Calculations on KAu(CN)2 in R-3m with DFT-r2SCAN yield a formation energy per atom of -0.09 eV atom⁻¹.

Calculations on MoCoOs2 in Cmcm with DFT-r2SCAN yield a volume per atom of 13.4 A^3/atom.

Calculations on CoAl(BO3)2 in R-3 with DFT-r2SCAN yield a G of 156 GPa and an elastic modulus (E) of 382 GPa.

With PBEsol, harmonic, we obtain for silver copper selenide in P212121 a PBEsol frequency of the lowest zone-center optical mode (imaginary given as negative) of 30 1/cm, a highest zone-centre vibrational frequency in PBEsol neglecting LO–TO splitting of 234 1/cm, a min ω_ph(q) over cell-doubling q (PBEsol, < 0 if imaginary) of 24 1/cm, a maximum phonon frequency (PBEsol) of 243 1/cm, a PBEsol mean phonon frequency ⟨ω⟩ of 120 1/cm and an upper bound over lower bound of the lowest phononic bandgap from DFT-PBEsol (taken as 1 without a gap) of 1.

Calculations on NiSc2TiO6 in R3 with r²SCAN+U yield a volume per atom of 10.9 A^3/atom.

Calculations on diantimony trisulfide in I-43d with DFT-r2SCAN yield a theoretical density of 3.60 g cm⁻³, an E_hull (compound itself excluded from the hull) of 73 meV per atom and a cohesion energy of 3.02 eV atom⁻¹. Experimentally, Sb2S3 (Pnma) has a cohesive energy of 3.12 eV per atom (heats of formation). Experimentally, Sb2S3 (stibnite, Pnma) has a density of 4.63 g/cm³ (specific gravity of mineral).

With DFT-r2SCAN, we obtain for La2Y4O9 in C2/m a magnetic moment of 0.00 Bohr magnetons per atom.

Calculations on Li4InCrCl8 in I4/mmm with a learned potential, which relaxed it where DFT didn't yield a MLIP-relaxed volume of 20.51 A^3/atom, a ML-potential formation energy at its own relaxed geometry of -1.651 eV atom⁻¹ and a MLIP E_hull (MLIP-relaxed structure) of 130 meV per atom.

With r²SCAN+U, we obtain for NaTi2VO6 in C2/m a magnetic moment of 0.00 Bohr magnetons per atom.

With r²SCAN linear response, Monte Carlo, we obtain for Mn2SnS4 in Cmmm (transition: Néel) an antiferromagnetic ordering temperature T_N from linear-response exchange parameters of 182 K. When Mn2SnS4 (Cmmm) is measured, the Néel temperature is 152 K (by magnetic measurements).

Calculations on Cs3TlPb4 in Cmcm with DFT-HSE06 yield a calculated band gap E_g of 0.91 eV.

With DFT-r2SCAN, we obtain for double perovskite Sr2CrMoO6 in Fm-3m a magnetic moment of 0.20 Bohr magnetons per atom.

Calculations on bismuth vanadium tetraoxide in P321 with DFT-PBE yield a theoretical density of 3.83 g cm⁻³, an E_hull (compound itself excluded from the hull) of 97 meV per atom and a cohesion energy of 5.28 eV atom⁻¹. When BiVO4 (pucherite, Pbcn) is measured, the density is 6.57 g/cm³.

With DFT-r2SCAN, we obtain for Li2Fe11Pd3N4 in C2/m a magnetic moment of 1.58 Bohr magnetons per atom.

With DFT-PBE, we obtain for Li5AuO4 in C2/m a volume per atom of 10.5 A^3/atom.

With r²SCAN+rVV10, we obtain for Ba3CuGe5 in P-62m a volume per atom of 26.5 A^3/atom.